First-principles data

* LaPt3Cu2 (space group P6/mmm): PBEsol mean atomic volume 17.0 Å³ per atom
* Ba<sub>2</sub>TiS<sub>2</sub>Te<sub>2</sub> (space group I4/mmm, #139): LDA mean atomic volume 27.4 Å³ per atom
* 8H-zinc sulfide (space group P6<sub>3</sub>mc, #186), external pressure of 6 GPa: optPBE-vdW mean atomic volume 19.0 Å³ per atom; vs experiment: ZnS (8-layer polytype, P63mc) at ambient pressure: volume = 19.71 Å³/atom (diffraction)
* Sc<sub>2</sub>InN<sub>3</sub> (space group P-3m1, #164): LDA mean atomic volume 11.3 Å³ per atom